DFT results

Calculations on AuCd-type MoIr (-1% equibiaxial strain in (001)) with r2SCAN yield a N(E) within ~0.2 eV of E_F of 0.663 states/eV per atom, an average Fermi velocity of 5.831 10⁵ m/s, an E_strained − E_unstrained of 6.609 meV per atom and a mean in-plane normal stress in the tension-positive convention of -7.419 GPa.
With N12, we obtain for Hf3Si [I4/mmm] a theoretical energy gap of 0.0 eV.
With PBEsol, we obtain for AgF [P63/mmc] (-1.2% biaxial strain in the (0001) plane) a volume of 13 Å^3/atom. In the lab, unstrained AgF (Fm-3m) shows a volume of 14.89 Å³/atom (diffraction).
Calculations on Ba2AlAu [P3m1] with r2SCAN yield a N(E) within ~0.2 eV of E_F of 1.103 states/eV per atom, an average Fermi velocity of 2.572 10⁵ m/s, a Drude ħω_p (rms average over x, y and z) of 2.467 eV, an in-plane Drude plasma frequency of 2.574 eV, a Drude ħω_p (c-axis component) of 2.239 eV and a product of resistivity and electron mean free path, averaged over directions of 24.77 10⁻¹⁶ Ω m².
With HISS, we obtain for InCdVBr6 [P312] a N(E) within ~0.2 eV of E_F of 0.059 states/eV per atom, a spin polarization P close to the Fermi level of -76.31 % and a largest single-site spin moment (m_max) of 2.703 Bohr magnetons.
Calculations on Sn3S2Se4 [P-3m1] with rVV10 yield a lowest zone-center optical phonon frequency (negative if imaginary) of 20.69 cm⁻¹.
Calculations on Sr2TlTaO6 [Fm-3m] with HSE06 (remark: doubtful) yield a harmonic average of the effective mass of holes over crystal directions of 0.567 m0.
Calculations on Ag2CdPbS2Se2 [Fmm2] (strained +3.6% in shear between [100] and [010]) with PBEsol (remark: without LO-TO splitting) yield a maximum zone-center phonon frequency (no LO-TO splitting) of 265 cm⁻¹.
With r2SCAN+D3(BJ), we obtain for Rh2Zn4GeSi [P-6m2] a volume of 15 Å^3/atom.
Calculations on YCd2SbO6 [R3] (strained +2.25% in shear between [0001] and [11-20]) with PBEsol (remark: without LO-TO splitting) yield a maximum zone-center phonon frequency (no LO-TO splitting) of 689 cm⁻¹.
With PBEsol, we obtain for Ru3As10P2 [P-1] an electron effective mass m* of 0.36 m0.
With r2SCAN+SOC, we obtain for Pt4Si3Ge [Pm] a volume of 15 Å^3/atom.
Calculations on LaLuNb2O8 [Cm] (+2% equibiaxial strain in (001), other strain components zero) with r2SCAN+rVV10 yield a theoretical direct band gap of 3.464 eV.
With r2SCAN, we obtain for Y2CoGe [Amm2] (remark: without LO-TO splitting) a maximum zone-center phonon frequency (no LO-TO splitting) of 221 cm⁻¹.
With HSE06, we obtain for Al4GeSb2Te [I-42m] a mass density of 4.076 g cm⁻³, an avg. NN distance r_NN of 2.552 Å, a lattice parameter a of 6.080 Å, a c lattice constant of 12.16 Å and an Al–neighbour distance averaged over the 4 closest atoms of 2.637 Å.
Calculations on TaCoNi [Imma] with PBEsol+SOC (remark: doubtful: it includes the strain energy of another functional's geometry) yield a mixing enthalpy with respect to Fd-3m TaCo2 and Fd-3m TaNi2 of -19.10 meV per atom.